Simulation summary

Within DFT-PBE, monoclinic ordered Mg<sub>0.75</sub>Zn<sub>0.25</sub>S (Cm) is found to have a volume of 22.3 Å³/atom.
Within DFT-PBE, trigonal Sn<sub>4</sub>C<sub>3</sub>Ge (P3m1) is found to have a volume of 19.3 Å³/atom.
Within SevenNet-l3i5 (machine-learned potential), orthorhombic Sn<sub>2</sub>TiSiO<sub>8</sub> (Immm) is found to have a volume of 10.9 Å³/atom.
Within PET-OMat-S (machine-learned potential), SnPtSe4 (Imma) is found to have a volume of 26.5 Å³/atom.
Within MACE-MPA-0 (machine-learned potential), MnP-type palladium monogermanide (Pnma) is found to have a volume of 16.5 Å³/atom. Measurements on it find a volume of 15.75 Å³/atom (diffraction).
Within DFT-PBEsol, orthorhombic GaIn<sub>3</sub>Sb<sub>2</sub>As<sub>2</sub> (Pmm2) is found to have a volume of 29.8 Å³/atom.
Within DFT-PBEsol, monoclinic SnGe<sub>2</sub>N<sub>4</sub> (P2<sub>1</sub>/m) is found to have a volume of 13.7 Å³/atom.
Within PET-OMat-S (machine-learned potential), rhombohedral PbCdTe<sub>2</sub> (R-3m) is found to have a volume of 32.0 Å³/atom.
Within DFT-PBE, cubic indium zinc sulfide is found to have a volume of 22.1 Å³/atom. In the lab, it shows a volume of 21.21 Å³/atom (diffraction).
Si4Ge3C (P-43m) was studied in GFN1-xTB (tight binding), where its volume equals 19.5 Å³/atom.
Within DFT (r2SCAN), Ti2Pt2SiGe (P-4m2) is found to have a volume of 17.2 Å³/atom.
Within DFT (r2SCAN), monoclinic In<sub>2</sub>Ga<sub>2</sub>AlP<sub>4</sub>As (Cm) is found to have a volume of 22.8 Å³/atom.